r²SCAN run on MgCdSTe in I212121, No. 24, point defect Cl_S, substitution level 1/8 finished: theoretical largest energy gap near the Fermi level = 1.688 eV, theoretical energy gap between occupied and unoccupied states = 0.000 eV
HSE run on MgCd3SeTe3 in Amm2, No. 38, point defect V_Se⁰, supercell of 32 atoms finished: theoretical largest energy gap near the Fermi level = 1.837 eV, theoretical energy gap between occupied and unoccupied states = 1.837 eV
r2SCAN+rVV10 run on cinnabar (HgS) in P3221, No. 154, vanadium incorporated on the Hg sublattice, substitution level 1/12 finished: theoretical largest energy gap near the Fermi level = 0.562 eV, theoretical energy gap between occupied and unoccupied states = 0.538 eV; vs observed: undoped HgS (hexagonal, P3121): band gap 2.0 eV (300 K)
HSE run on MnCN2 in R-3m, No. 166, point defect As_N, substitution level 1/16 finished: theoretical largest energy gap near the Fermi level = 2.506 eV, theoretical energy gap between occupied and unoccupied states = 2.506 eV, net spin magnetic moment per cell = 0.000 Bohr magnetons, largest local spin magnetic moment μ_spin = 4.460 Bohr magnetons; vs observed: undoped MnCN2 (R-3m): band gap 3.4 eV (powder, 295 K, N K-edge X-ray emission and absorption)
evGW0@r2SCAN run on InVO4-V, point defect P_In, substitution level 1/4 finished: theoretical largest energy gap near the Fermi level = 2.453 eV, theoretical energy gap between occupied and unoccupied states = 1.707 eV
HSE run on Sr7H12Br2 in P-6, No. 174, point defect I_Br (15-fold site), substitution level 1/6 finished: theoretical largest energy gap near the Fermi level = 4.718 eV, theoretical energy gap between occupied and unoccupied states = 4.718 eV
DFT-LDA run on RbScTe2 (rubidium scandium telluride) in R3m, No. 160 finished: theoretical largest energy gap near the Fermi level = 0.808 eV, theoretical energy gap between occupied and unoccupied states = 0.808 eV
HSE run on rock salt CaO finished: theoretical largest energy gap near the Fermi level = 5.312 eV, theoretical energy gap between occupied and unoccupied states = 5.312 eV; vs observed: band gap 7.0 eV